Crystal	Symmetry	System	Theory	Remark	Volume [Å3/atom]	experimental value
Cu2 Ge1 Sb2 Sr1	P-3m1, trigonal	-	DFT (LDA)	-	21.2	-
Sc3In3SnSe8	R-3m	at 2 GPa	DFT-PBEsol	-	24.4	-
C1 O2	P42/mnm, tetragonal	-	rVV10	doubtful: two programs disagree under rVV10	14.0	C1 O2 (Pa-3): volume = 14.82 Å³/atom (150 K, diffraction)
O6 Sc1 Ti2 V1	R3, rhombohedral	R3 order with 100% unlike pairs	DFT-PBEsol	doubtful	10.5	-
Co1 Ni1 Pt1 Ta1	F-43m, cubic	-	DFT-PBEsol	-	13.0	-
C12H8N2O4	P-1, triclinic	at 4 GPa	rVV10	-	8.1	C12H8N2O4 (P-1) at ambient pressure: volume = 9.78 Å³/atom (298 K, diffraction)
Ni2 Sn1 Y2	Immm, orthorhombic	-	DFT-PBEsol	-	19.3	-
Co1 Mo1 Ru1	P63/mmc, hexagonal	+1.5% uniaxial strain along [1-100]	vdW-DF2	-	14.3	-
TaWIr6	P-6m2	-1% biaxial strain in the (0001) plane	DFT-PBEsol	-	14.3	-
Ge1 Mn1 V1 W1	F-43m, cubic	-	SCAN	not the ground state; doubtful	13.2	-
Ca1 O6 Se1 Ti1	P-31c, trigonal	-	SevenNet-0 (machine-learned potential)	-	12.4	-
Co11 Si5	Pm-3m, cubic	-	r2SCAN+rVV10	-	10.5	-
Au1 Ga1 Hg2 Te4	I-4, tetragonal	-	DFT-PBEsol	-	32.0	-
Al4 N2 P1 Sb1	Cm, monoclinic	-	rev-vdW-DF2	-	16.5	-
As1 K3 P2	C2/c, monoclinic	+0.8% uniaxial strain along [100]	DFT (LDA)	-	30.0	-
Al2 Hf1 Mg1 O6	R3, rhombohedral	-	DFT-r2SCAN	-	9.7	-